First-principles data

compound  space group  case  expt.  functional  result
NbKTe₂  P6̄m2  -  -  r2SCAN+rVV10  density 5.77 g/cm³; energy above competing phases 32 meV/atom; cohesive energy 3.97 eV/atom
aluminum nitride  Pbam  -  AlN (P63mc): density = 3.23 g/cm³ (typical polycrystalline ceramic); AlN (wurtzite, P63mc): cohesive energy = 5.83 eV per atom  r²SCAN  density 3.25 g/cm³; energy above competing phases 15 meV/atom; cohesive energy 5.81 eV/atom
Ga₂Rh₃Sc  Cmmm  (131) surface  -  r²SCAN  surface energy 1.6 J/m²
ZnBe₄SiC₄  P4̄m2  -  -  r²SCAN  formation energy 0.2 eV per atom
beryllium diboride  P6₃mc  -  -  r²SCAN  volume 8 Å³ per atom
BeZn₃Si₂O₈  R3  -  -  r²SCAN  bulk modulus 146 GPa
In₂CdCl₆  P312  -  -  r2SCAN+rVV10  volume 29 Å³ per atom
Tc₅Si₃  P6₃/mcm  -  -  r²SCAN  shear modulus 132 GPa; Young's modulus 342 GPa
CdMgP₄  Pc  -  -  r²SCAN  shear modulus 27 GPa; Young's modulus 71 GPa
rock-salt lanthanum monotelluride  -  -  volume = 32.91 Å³/atom (diffraction)  r²SCAN  volume 34 Å³ per atom
NbTiHf₂N₄  R3̄m  (011̄5) surface  -  r²SCAN  surface energy 1.9 J/m²
TiAlCaN₃  P2₁  (201̄) surface  -  r²SCAN  surface energy 1.7 J/m²
Ge2SiSe3  P21/m  -  -  r2SCAN+rVV10  shear modulus 19 GPa; Young's modulus 47 GPa
Cd₂AgTlTe₄  Pmn2₁  -  -  r2SCAN+rVV10  energy above competing phases 47 meV/atom
Be₄B₆O₁₃  I4̄3m  -  -  r²SCAN  computed least direct gap 7.33 eV
Ga₂NbLi  P4/mmm  (111) surface  -  GGA-PBEsol  surface energy 1.6 J/m²